Computed values

Q: What does MACE-MPA-0 (machine-learned potential) give for TiWNbCo9 (space group P4mm)?
A: The formation enthalpy is -0.17 eV/atom.

Task: estimate the DFT (PBE) result for SnSi2Ge3 (space group P3m1).
Answer: formation enthalpy 0.08 eV/atom

Task: estimate the LAK result for monoclinic magnesium tin oxide MgSn$_{5}$O$_{6}$ (space group Cm) (remark: doubtful: it includes the strain energy of another functional's geometry).
Answer: formation enthalpy -1.63 eV/atom

Task: estimate the r²SCAN+rVV10 result for trigonal C5 Ge1 Sn6 (space group P3m1).
Answer: formation enthalpy 0.71 eV/atom

Q: What does SevenNet-0 (machine-learned potential) give for monoclinic indium lithium oxide In$_{3}$Li$_{5}$O$_{4}$ (space group C2/m)?
A: The formation enthalpy is -1.21 eV/atom.

Q: What does MACE-MPA-0 (machine-learned potential) give for monoclinic ordered InP$_{0.375}$As$_{0.625}$ (space group Pm) (Pm order with 50% unlike pairs)?
A: The formation enthalpy is -0.24 eV/atom.

Task: estimate the SevenNet-0 (machine-learned potential) result for cubic Ni$_{2}$RhCo intermetallic (space group Fm$\bar{3}$m).
Answer: formation enthalpy 0.14 eV/atom

Q: What does DFT (LDA) give for trigonal sodium cesium niobium selenide NaCsNbSe$_{2}$ (space group P3m1) (remark: doubtful: it includes the strain energy of another functional's geometry)?
A: The formation enthalpy is -0.64 eV/atom.

Task: estimate the DFT (r2SCAN) result for monoclinic ordered NbAs$_{0.5}$P$_{0.5}$ (space group Cc).
Answer: formation enthalpy -0.95 eV/atom

Task: estimate the DFT (PBE) result for vacancy-ordered double perovskite rubidium hexachlorostannate (space group Fm$\bar{3}$m).
Answer: formation enthalpy -1.53 eV/atom
When it is measured, the formation enthalpy is -1529 kJ/mol (powder, 298 K, solution calorimetry).

Task: estimate the DFT (r2SCAN) result for LaPdAl3 (space group I4mm).
Answer: formation enthalpy -0.75 eV/atom

Q: What does DFT (LDA) give for rhombohedral C6 Ge1 Si6 Sn1 (space group R3m) (remark: doubtful: it includes the strain energy of another functional's geometry)?
A: The formation enthalpy is 0.19 eV/atom.

Task: estimate the DFT (PBEsol) result for orthorhombic LaAs$_{2}$ (lanthanum diarsenide) (space group Cmce).
Answer: formation enthalpy -1.02 eV/atom

Q: What does rev-vdW-DF2 give for Li2MgIn (space group Fm-3m)?
A: The formation enthalpy is -0.24 eV/atom.

Q: What does optB88-vdW give for Pb2Sn2TeSSe2 (space group P4/mmm) (remark: doubtful: it includes the strain energy of another functional's geometry)?
A: The formation enthalpy is -0.50 eV/atom.

Q: What does PET-MAD-S 1.6 (machine-learned potential) give for Al₂Ge₂LaNa (space group Pmm2, no. 25)?
A: The formation enthalpy is -0.44 eV/atom.